According to revPBE, eulytite (Bi4O12Si3) (remark: of the electrons alone, at long wavelengths) has an index of refraction (n) of 2.02 and a birefringence of 0.000. Measurements on Bi4O12Si3 (I-43d) find a refractive index of 2.05 (at 589 nm).
According to r2SCAN, NdPO4 (P21/c) (on the r2SCAN+rVV10 structure) (remark: of the electrons alone, at long wavelengths) has an index of refraction (n) of 1.82 and a birefringence of 0.0678. In experiments on it, the refractive index is 1.86 (monazite, at 589 nm, greatest principal value, natural mineral).
At the revPBE+D3 level, alpha-LiO4PZn (remark: of the electrons alone, at long wavelengths) shows an index of refraction (n) of 1.65 and a birefringence of 0.0158.
According to PBE0, α-Bi2Mo3O12 (remark: of the electrons alone, at long wavelengths) has an index of refraction (n) of 2.09 and a birefringence of 0.130.
According to r2SCAN+D3, Ca2O7Si2Zn (P-42_1m) (remark: of the electrons alone, at long wavelengths) has an index of refraction (n) of 1.70 and a birefringence of 0.00912. As measured, it has a refractive index of 1.6718 (hardystonite, at 589 nm, in the basal plane).
At the PBE level, tetragonal O2Zr (remark: of the electrons alone, at long wavelengths) shows an index of refraction (n) of 2.34 and a birefringence of 0.159. As measured, O2Zr (baddeleyite, P21/c) has a size of the birefringence of 0.07 (single crystal, at 589 nm). As measured, O2Zr (tetragonal, P42/nmc) has a refractive index of 2.05 (film, visible region, approximate).
At the B3LYP level, wolframite-type MnMoO4 (remark: of the electrons alone, at long wavelengths) shows an index of refraction (n) of 2.31 and a birefringence of 0.253. Experimentally, MnMoO4 (C2/m) has a refractive index of 2.11 (mean index, strongly birefringent).
According to r2SCAN+rVV10, LiI (Fm-3m) (remark: of the electrons alone, at long wavelengths) has an index of refraction (n) of 1.97 and a birefringence of 0.000. In experiments on it, the refractive index is 1.96 (at 470 nm, Eu-activated).
According to r2SCAN+D3, cubic SrF2 (Fm-3m) (remark: of the electrons alone, at long wavelengths) has an index of refraction (n) of 1.47 and a birefringence of 0.000. When it is measured, the refractive index is 1.438 (at 538 nm).
At the LDA level, β-Bi2Mo2O9 (remark: of the electrons alone, at long wavelengths) shows an index of refraction (n) of 2.39 and a birefringence of 0.0706.
At the B3LYP level, α-MoO4Zn (remark: of the electrons alone, at long wavelengths) shows an index of refraction (n) of 1.79 and a birefringence of 0.0693.
According to PBE0, rock-salt KBr (Fm-3m) (remark: of the electrons alone, at long wavelengths) has an index of refraction (n) of 1.55 and a birefringence of 0.000. In the lab, it shows a refractive index of 1.5 (infrared window material).
At the HSE06 level, Sr2CuO2Br2 (I4/mmm) (on the r2SCAN+U+rVV10 structure) (remark: on the structure from r²SCAN+U+rVV10, of the electrons alone, at long wavelengths) shows an index of refraction (n) of 1.99 and a birefringence of 0.121.
At the HSE06 level, magnesite (CMgO3) (R-3c) (remark: of the electrons alone, at long wavelengths) shows an index of refraction (n) of 1.62 and a birefringence of 0.171. Experimentally, it has a refractive index of 1.634 (calcite type, geometric mean of ordinary (twice) and extraordinary indices) and a size of the birefringence of 0.202 (magnesite, single crystal, at 589 nm).
At the revPBE+D3 level, OPb (P4/nmm) (remark: of the electrons alone, at long wavelengths) shows an index of refraction (n) of 2.60 and a birefringence of 0.169. Measurements on it find a refractive index of 2.61 (litharge, average index, visible) and a size of the birefringence of 0.13 (litharge, at 671 nm, ordinary minus extraordinary index, Li light).
At the PBEsol level, langasite-type Ga3O14Si2Sr3Ta (remark: of the electrons alone, at long wavelengths) shows an index of refraction (n) of 1.87 and a birefringence of 0.0702.
According to revPBE, rock-salt BaSe (Fm-3m) (remark: of the electrons alone, at long wavelengths) has an index of refraction (n) of 2.25 and a birefringence of 0.000. When it is measured, the refractive index is 2.268 (B1, at 589 nm).
According to LDA, sillenite-type Bi12GeO20 (remark: of the electrons alone, at long wavelengths) has an index of refraction (n) of 2.56 and a birefringence of 0.000. In the lab, it shows a refractive index of 2.55.
According to r2SCAN+U with independent particles and r2SCAN+U's gap, Cr2O8Sr3 (R-3m) (cell and ions relaxed in r2SCAN+U) (remark: at long wavelengths) has an index of refraction (n) of 2.34 and a birefringence of 0.148.
At the revPBE level, Ba2YTaO6 (Fm-3m) (remark: of the electrons alone, at long wavelengths) shows an index of refraction (n) of 2.14 and a birefringence of 0.000.
According to PBE0, perovskite BaZrS3 (Pnma) (remark: of the electrons alone, at long wavelengths) has an index of refraction (n) of 2.72 and a birefringence of 0.0165.
According to PBEsol+U, orthorhombic CuGeO3 (remark: of the electrons alone, at long wavelengths, on the crystal relaxed again in that, with a U of 7 eV on Cu) has an index of refraction (n) of 2.03 and a birefringence of 0.246.
At the HSE06 level, SmScO3 (Pnma) (remark: of the electrons alone, at long wavelengths) shows an index of refraction (n) of 2.05 and a birefringence of 0.0511. Experiment gives SmScO3 (Pnma) a refractive index of 2.07 (film, ellipsometry at 400 nm).
According to r2SCAN0, Zn2Te3O8 (C2/c) (remark: of the electrons alone, at long wavelengths) has an index of refraction (n) of 1.91 and a birefringence of 0.213.
At the r2SCAN0 level, diopside (CaMgSi2O6) (C2/c) (remark: of the electrons alone, at long wavelengths) shows an index of refraction (n) of 1.64 and a birefringence of 0.0308. When it is measured, the refractive index is 1.683 (diopside, at 589 nm, mean over optical directions) and the size of the birefringence is 0.029 (diopside, single crystal, natural gem material).
At the PBE level, geikielite (MgO3Ti) (R-3) (remark: of the electrons alone, at long wavelengths) shows an index of refraction (n) of 2.17 and a birefringence of 0.298. Experimentally, MgO3Ti (R-3) has a refractive index of 2.19 (geikielite (hexagonal), mean index).
According to HSE06, NiWO4 (P2/c) (on the r2SCAN+D3 structure) (remark: on the structure from r²SCAN+D3, of the electrons alone, at long wavelengths) has an index of refraction (n) of 2.24 and a birefringence of 0.125.
At the HSEsol level, seligmannite AsCuPbS3 (remark: of the electrons alone, at long wavelengths) shows an index of refraction (n) of 2.83 and a birefringence of 0.101.
According to HSEsol, Ba9O30SrTi10 (P4) (remark: of the electrons alone, at long wavelengths) has an index of refraction (n) of 2.26 and a birefringence of 0.0817.
According to PBE, cubic SrTiO3 (Pm-3m) (remark: of the electrons alone, at long wavelengths) has an index of refraction (n) of 2.51 and a birefringence of 0.000. Experiment gives it a refractive index of 2.38 (cubic perovskite, single crystal, n0). Experiment gives SrTiO3 (phase not stated) a size of the birefringence of 0.0024 (single crystal, fully 18O-substituted, approximate low-temperature maximum, under 1.40 kV/cm along [110], rotating analyzer).
According to PBE0, tetragonal CdP2 (remark: of the electrons alone, at long wavelengths) has an index of refraction (n) of 2.82 and a birefringence of 0.0920. In the lab, it shows a refractive index of 3.281 (single crystal, at 632.8 nm, along c, 293 K).
At the HSEsol level, rock-salt FLi (remark: of the electrons alone, at long wavelengths) shows an index of refraction (n) of 1.41 and a birefringence of 0.000. As measured, FLi (Fm-3m) has a refractive index of 1.392 (single crystal, average index).